Calculated properties

Crystal & Space group & System & Method & Remark & Result & experimental value \\
\hline
CrPd5Te & P4/mmm & - & PBEsol & - & formation energy -0.15 eV/atom & - \\
CrMn2Pd & Fm-3m & on the lattice of CrMn2Ni & LDA (VWN) & doubtful & magnetic moment 1.10 μB/atom & - \\
ordered Hg0.4Mg0.6S0.2Se0.8 & R3m & +1.6% uniaxial strain along [0001] & HSE06 & - & volume 27.0 Å³/atom & - \\
L10 RhV & - & at 3 GPa & HSE06 & - & calculated band gap 0.00 eV & - \\
RuCo5 & P-62m & - & MACE-MPA-0 (machine-learned potential) & - & elastic constant C44 84.69 GPa; Poisson's ratio (Hill average) 0.291; longitudinal speed of sound in a polycrystal 5.937 km/s; transverse speed of sound in a polycrystal 3.221 km/s; elastic Debye temperature 475.5 K & - \\
Fe13Ir3 & P4/mmm & - & r2SCAN & - & lattice constant a 5.849 Å; lattice constant c 5.826 Å; density 10.85 g/cm³; mean distance to the nearest neighbour 2.515 Å & - \\
La4O12Ti3 & R-3 & +1.8% shear strain between [11-20] and [1-100] & HSE06 & - & calculated smallest direct gap 4.489 eV & unstrained La4O12Ti3 (R-3): band gap 3.95 eV (powder, diffuse reflectance onset) \\
ordered Cs0.5K0.5CaSb & P4mm & - & LDA+SOC & - & formation energy -0.86 eV/atom & - \\
ordered Fe3Sn0.5Si0.5 & P4/mmm & +3.6% uniaxial strain along [110] & v2-sregTM & - & density of states within about 0.2 eV of the Fermi level 0.795 states/eV per atom; spin polarisation near the Fermi level -26.31 %; largest spin moment on one atom 2.618 μB & - \\
GaIrLiNb & F-43m & - & vdW-DF-C09 & without LO-TO splitting & highest zone-center phonon 456 cm-1 & - \\
CeNi2P2 & I4/mmm & - & LDA (VWN) & doubtful: the average over energy may be far from the value at the Fermi level itself, and can even change the other way & density of states within about 0.2 eV of the Fermi level 1.102 states/eV per atom & - \\
Nb3Ag2 & P63/mmc & - & PBEsol & - & formation energy 0.80 eV/atom & - \\
Al4CO4 & Cmc21 & - & HSE06 & - & formation energy -2.44 eV/atom & formation enthalpy -2303 kJ/mol (powder, 298.15 K, vapour pressure measurements) \\
1T-TaTe2 & P-3m1 & - & LDA & - & volume 25.0 Å³/atom & TaTe2 (C2/m): volume 26.32 Å³/atom (diffraction) \\
As2PbS4 & R-3m & - & r2SCAN+rVV10 & - & calculated smallest direct gap 1.094 eV & - \\
Al3Ir3NbTa2 & Amm2 & - & PET-MAD-S 1.6 (machine-learned potential) & - & formation energy -0.74 eV/atom & - \\
ordered Sn0.625Si0.375 & P-4m2 & +1.12% shear strain between [110] and [001] & r2SCAN & - & mean distance to the nearest neighbour 2.621 Å; shortest distance from Sn to its first shell of neighbours 2.615 Å; longest distance from Sn to its first shell of neighbours 2.786 Å & - \\
Ca3F2Sn & Cmcm & at 1 GPa & r2SCAN & - & median energy of the optical transitions 2.611 eV & - \\
La3LuO9Y2 & P3m1 & -1.5% biaxial strain in the (10-10) plane & r2SCAN & - & volume 14.7 Å³/atom & - \\
Mo3Se6TaTe2 & Cm & -2% uniaxial strain along [100] & PBEsol+DMFT & - & largest lasting moment of a d shell in the paramagnet 0.208 μB; largest instantaneous moment of a d shell 1.778 μB; mass enhancement of the quasiparticles 1.077 & - \\
Cs2HgSe2 & C2/m & -1.2% biaxial strain in the (001) plane & WC & - & hole mass (harmonic mean over directions) 0.742 m_e; mean in-plane stress, positive in tension -0.316 GPa & - \\
orthorhombic BaSi2 & Pnma & +3.6% biaxial strain in the (100) plane, other dimensions held & evGW@r2SCAN & - & calculated smallest direct gap 1.756 eV & BaSi2 (Pnma): smallest direct gap 1.39 eV (film, 500 nm, 295 K, direct absorption edge from photocurrent spectrum) \\
BiCoHf3 & P21/m & - & HSE06 & - & density of states within about 0.2 eV of the Fermi level 0.579 states/eV per atom & - \\
C6H18BGaO & P21/c & at 1 GPa & r2SCAN+D3(BJ)-ATM & doubtful: the cell isn't fully relaxed & hole mass (harmonic mean over directions) 3.708 m_e & - \\